Simulation summary

## CdMn5S (space group P4/mmm)
LDA results
net spin moment: 0.0 μB per atom

## SnReS2Te2 (space group P-6m2)
LDA results
net spin moment: 0.0 μB per atom

## MnNaKF4 (space group I4mm)
PW91 results
net spin moment: 0.0 μB per atom

## silver chromium disulfide (AgCrS2) (space group R3m), ferromagnetic
PBE results
net spin moment: 0.8 μB per atom

## MnCdTe2 (space group P-4m2)
LDA+U results
net spin moment: 0.0 μB per atom

## nickel chloride (NiCl2), nanosheet, ε_biax = +2.4% in plane
PBE+U results
net spin moment: 0.7 μB per atom

## VCa3O4 (space group Pm-3m)
PBEsol results
net spin moment: 0.0 μB per atom

## VTiO4 (space group Cmmm), -3% uniaxial strain parallel to [010]
WC results
net spin moment: 0.2 μB per atom

## PdFe5 (space group P-3m1)
PBE results
net spin moment: 2.3 μB per atom

## CrSeTe (space group P3m1), under +1.5% shear between [0001] and [11-20]
PBEsol results
net spin moment: 0.8 μB per atom

## Ni3LiRb2F12 (space group C2/m)
PBE+U results
net spin moment: 0.1 μB per atom

## Sn4FeLi (space group I4/mcm)
PBE results
net spin moment: 0.0 μB per atom

## FePdLaGe2 (space group F222), -0.8% equibiaxial strain in (001)
r2SCAN results
net spin moment: 0.0 μB per atom

## MnPtCu (space group P3m1)
PBEsol results
remark: not the ground state
net spin moment: 1.2 μB per atom

## Rh2MnO4 (space group Fd-3m)
LDA results
net spin moment: 0.0 μB per atom

## MnBi (space group P63/mmc), -2.25% biaxial strain in the (11-20) plane, other dimensions held
PBE results
net spin moment: 1.8 μB per atom
experiment: MnBi (P63/mmc): net moment 2.05 μB/atom (at 5 K, by magnetometry, on a single crystal)

## Ni2K3F7 (space group I4/mmm)
PBE+U results
net spin moment: 0.0 μB per atom

## Cs2LiFeF6 (space group P-3m1), on the lattice of Rb2LiFeF6
PBE+U results
net spin moment: 0.5 μB per atom

## RhCo2Ni (space group Pmm2), +2.4% uniaxial strain along [010], other dimensions held
PBE results
net spin moment: 1.2 μB per atom

## Au4Cr (space group I4/m), ferromagnetic
rSCAN results
net spin moment: 0.8 μB per atom

## Sc2Fe3NiSi4 (space group Pma2)
PBE results
net spin moment: 0.1 μB per atom

## Co4Mn2GeSb (space group R-3m)
r2SCAN results
net spin moment: 1.4 μB per atom

## EuO (space group Fm-3m), -1% uniaxial strain along [111]
LAK results
net spin moment: 3.5 μB per atom
experiment: unstrained EuO (Fm-3m): saturation moment per atom 3.45 μB

## EuCo10Si2 (space group P4/nmm)
PBE+U results
net spin moment: 0.4 μB per atom

## V2Mo2S7Se (space group Pm), -1% uniaxial strain parallel to [001]
r²SCAN+rVV10 results
net spin moment: 0.2 μB per atom

## Mn2LaGe2 (space group I4/mmm), -4.5% equibiaxial strain in (001)
LDA results
net spin moment: 0.7 μB per atom
experiment: unstrained Mn2LaGe2 (I4/mmm): saturation moment per atom 0.624 μB (single crystal, 10 K, SQUID magnetometry)

## CuCo (space group P3m1), -0.75% equibiaxial strain in (0001)
WC results
net spin moment: 0.8 μB per atom

## chromium nitride (CrN) (space group I4/mmm), +1.2% equibiaxial strain in (001)
r2SCAN results
net spin moment: 0.0 μB per atom

## Mn2SbAs (space group P-6m2)
r2SCAN results
net spin moment: 1.6 μB per atom

## V2CN (space group P-3m1), alternating spin-up and spin-down (10-10) planes
PBEsol results
net spin moment: 0.0 μB per atom

## GaFeTlF6 (space group P42nm)
PBE+U results
net spin moment: 0.4 μB per atom

## PdCo (space group Pmm2), ferromagnetic
SCAN results
net spin moment: 1.1 μB per atom
experiment: PdCo (phase not stated): saturation moment per atom 1.16 μB